Simulation summary

Q: What does DFT-r2SCAN give for TaY3N4 (C2/m)?
A: The volume is 13.2 Å³ per atom.

Q: What does DFT-PBEsol give for a cubic perovskite Rh3YB(2 1 0) slab?
A: The surface energy is 2.53 J/m².

Q: What does DFT-PBEsol give for WHf3Sc4N8 (R-3m)?
A: The bulk modulus is 258 GPa.

Q: What does DFT-r2SCAN give for Al5GeSe4 (P31m)?
A: The formation energy is -0.63 eV per atom.

Q: What does r²SCAN+rVV10 give for PbY4Sb3 (I4/mmm)?
A: The formation energy is -1.18 eV per atom.

Q: What does DFT-r2SCAN give for alpha-trisilicon tetranitride (P31c)?
A: The formation energy is -1.28 eV per atom.
When Si3N4 (P31c) is measured, the formation enthalpy is -850.9 kJ/mol (α).

Task: estimate the DFT-r2SCAN result for SrZnO2 (P3121).
Answer: formation energy -2.30 eV per atom

Task: estimate the RPBE result for a PdCo3(0001) slab (R-3m) (slab: large).
Answer: adsorption energy of H by RPBE 0.01 eV, adsorption energy of S by RPBE -0.33 eV and adsorption energy of H less that of S by RPBE 0.35 eV

Task: estimate the DFT-r2SCAN result for NbLi2NaSi4O12 (C2).
Answer: formation energy -2.85 eV per atom

Q: What does DFT-r2SCAN give for VBO4 (I-4)?
A: The volume is 14.0 Å³ per atom.

Task: estimate the r²SCAN+rVV10 result for a SnAg4Pd2(1 5 1) slab (Cmmm).
Answer: surface energy 1.29 J/m²

Q: What does DFT-r2SCAN give for Ti24CsO6N21 (C2/m)?
A: The bulk modulus is 142 GPa.

Task: estimate the r²SCAN+rVV10 result for Mo2S7 (P3m1).
Answer: density 3.87 g/cm³, energy above competing phases 47 meV/atom and cohesive energy 4.32 eV/atom

Task: estimate the DFT-HSE06 result for Ag12RuO4(PO4)3 (F23).
Answer: calculated band gap 0.82 eV

Task: estimate the r²SCAN+rVV10 result for TiHf18Be18Te18 (Pmm2).
Answer: density 8.41 g/cm³, energy above competing phases 30 meV/atom, cohesive energy 4.99 eV/atom and states at Fermi level 0.23 per eV per atom

Q: What does DFT-r2SCAN give for Mn3N (P4/nmm)?
A: The magnetic moment is 0.00 μB per atom.

Q: What does DFT-r2SCAN give for a beta-cupric selenide(0 1 0) slab?
A: The surface energy is 0.35 J/m².

Q: What does DFT-r2SCAN give for NbTh2LaO8 (I-42m)?
A: The volume is 14.6 Å³ per atom.

Task: estimate the DFT-r2SCAN result for AlCoLa2O6 (R-3).
Answer: volume 10.9 Å³ per atom

Q: What does DFT-r2SCAN give for Ga2Fe3 (R-3m)?
A: The calculated band gap is 0.00 eV.

Task: estimate the r²SCAN+rVV10, against HSE06's band edges result for Be_Al in defect chalcopyrite cadmium aluminum selenide.
Answer: dopant acceptor level above the valence-band top 0.88 eV and defect's deepest level, from the nearer band edge 0.88 eV

Task: estimate the DFT-r2SCAN result for TiZnCu2O4 (P2/m).
Answer: volume 11.4 Å³ per atom

Task: estimate the an optimally tuned hybrid with spin-orbit coupling result for Ba8Sb5I (I-4).
Answer: calculated band gap 1.47 eV

Task: estimate the DFT-r2SCAN result for InAl3O6 (R3).
Answer: shear modulus 124 GPa and Young's modulus 314 GPa

Task: estimate the derived from HSE06, and from the study of doping limits (r²SCAN+rVV10, against HSE06's band edges) result for SnSb3S3Br5 (P1).
Answer: span between the two doping limits -0.04 eV

Task: estimate the PBEsol ΔSCF, scaled to measurement result for InBaI3 (Pnma).
Answer: estimated energy of Ce³⁺'s lowest 4f-5d absorption 3.42 eV

Q: What does DFT-HSE06 give for MgLiNaSiTe4 (Pc)?
A: The volume is 32.9 Å³ per atom.

Task: estimate the DFT-r2SCAN result for PtRuTiMg (F-43m).
Answer: volume 14.8 Å³ per atom

Q: What does DFT-HSE06 give for Hf2ThO6 (Pbcn)?
A: The electronic permittivity is 4.13, the lowest optical vibration at Γ is 62 cm⁻¹ and the highest vibration at Γ, with the longitudinal shift is 772 cm⁻¹.

Task: estimate the DFT-r2SCAN result for CoNi9 (Cmcm).
Answer: calculated band gap 0.00 eV

Q: What does DFT-HSE06 give for Ag4Zn4Sn3O12 (R3m)?
A: The magnetic moment is 0.00 μB per atom.

Task: estimate the vdW-DF3-opt2 result for Al2S3 (R32).
Answer: barrier to sliding 0.22 meV/Å² and barrier to sliding, at the harder gap if there are two 0.22 meV/Å²